Calculated properties

According to HSE06@PBE, a sheet of AsSbSTe2 (-1.5% biaxial strain in its plane) has a calculated VBM–CBM gap of 1.6 eV.
According to GW (G0W0@PBE), titanium dioxide [P4_2/mnm] (cell parameters taken from SnO2) has a calculated VBM–CBM gap of 2.5 eV. When TiO2 (TiO2(B)) is measured, the band gap is 3.0 eV (n-type).
At the rev-vdW-DF2 level, ZnGeO2 [Cmc2_1] (under 3 GPa) shows a calculated VBM–CBM gap of 1.4 eV.
According to r2SCAN, tetragonal strontium stannate (under 2.5 GPa) has a calculated VBM–CBM gap of 2.7 eV. Experimentally, SrSnO3 (Pnma) at ambient pressure has an optical gap of 4.1 eV (roughly, an indirect gap, at an unstated temperature).
At the r2SCAN+rVV10 level, L12 yttrium trialuminide shows a calculated VBM–CBM gap of 0.0 eV.
At the SCAN level, zinc blende cadmium telluride [F-43m] ((001)-plane biaxial strain: +2.4%, cell clamped out of plane) shows a calculated VBM–CBM gap of 0.8 eV. In the lab, unstrained CdTe (F-43m) shows a band gap of 1.5 eV (bulk).
At the PBEsol level, GeSi5N8 [Pm] ((001) in-plane biaxial strain of +1%) shows a calculated VBM–CBM gap of 3.8 eV.
At the PBE level, HfMg2SiO6 [R3] (cell parameters taken from Mg2TiSiO6) shows a calculated VBM–CBM gap of 5.2 eV.
According to LAK, Pb2SSe [P4/mmm] (+2% strain along [001], no Poisson relaxation) has a calculated VBM–CBM gap of 1.1 eV. Experimentally, unstrained PbS0.5Se0.5 (alloy, Fm-3m) has a band gap of 0.33 eV (300 K).
According to PBEsol, TiZr2HfO8 [Cmm2] ((001) in-plane biaxial strain of -4.5%) has a calculated VBM–CBM gap of 2.8 eV.
According to HSE06, AlScN2 [P3m1] (+1.5% uniaxial deformation along [0001]) has a calculated VBM–CBM gap of 4.4 eV.
According to GW (G0W0@PBE), Na3BrI2 [P-3m1] ((0001)-plane biaxial strain: +3%, cell clamped out of plane) has a calculated VBM–CBM gap of 5.3 eV.
According to PBEsol, WMoC2 [P63/mmc] (+1.5% biaxial strain in the (0001) plane) has a calculated VBM–CBM gap of 0.0 eV. Experiment gives unstrained WMoC2 (hexagonal, P-6m2) a band gap of 0 eV (a metal, no gap).
According to GFN1-xTB (tight binding), SnGe3C4 [Pm] has a calculated VBM–CBM gap of 0.5 eV.
According to PBEsol+SOC, zinc blende indium phosphide has a calculated VBM–CBM gap of 0.3 eV. When InP (F-43m) is measured, the band gap is 1.34 eV (298 K).
According to HSE06, Td-tantalum iridium telluride ((001) in-plane biaxial strain of +1%) (remark: doubtful: the step to a band edge, which was taken from another method's bands, may not hold here) has a calculated VBM–CBM gap of 0.0 eV.
According to r2SCAN, Al4NPSb2 [R3m] (under 2 GPa) has a calculated VBM–CBM gap of 0.0 eV.
At the GW (G0W0@PBE) level, cubic germanium telluride (remark: doubtful: the gap is so narrow that the bands may be crossed or inverted) shows a calculated VBM–CBM gap of 0.1 eV. Measurements on GeTe (R3m) find an optical gap of 0.8 eV (crystalline, approximate absorption edge, probably Burstein-shifted above the true gap).
According to PBEsol, LaOs3Si2 [P6/mmm] (-1% uniaxial strain along [11-20]) has a calculated VBM–CBM gap of 0.0 eV.
According to PBEsol, TiFe2BaO6 [R3] (+1% uniaxial deformation along [0001]) has a calculated VBM–CBM gap of 0.7 eV.
At the PBE0@PBE level, rock-salt BaSe [Fm-3m] shows a calculated VBM–CBM gap of 3.4 eV. When it is measured, the band gap is 3.7 eV.
According to PBE+D3(BJ), MoWSe4 [P-3m1] ((0001) in-plane biaxial strain of +0.5%) has a calculated VBM–CBM gap of 0.7 eV. Experimentally, Mo0.5W0.5Se2 (monolayer, P63/mmc) has an optical gap of 1.57 eV (monolayer, 300 K, photoluminescence).
At the HSE06@PBE level, 10H-ZnS [P63mc] (+1.5% biaxial strain in the (0001) plane) shows a calculated VBM–CBM gap of 3.2 eV. When unstrained ZnS (sphalerite, F-43m) is measured, the band gap is 3.7 eV (0 K).
At the HSE03 level, tristrontium tungstate [R-3] (cell parameters taken from Ca3WO6) shows a calculated VBM–CBM gap of 4.6 eV.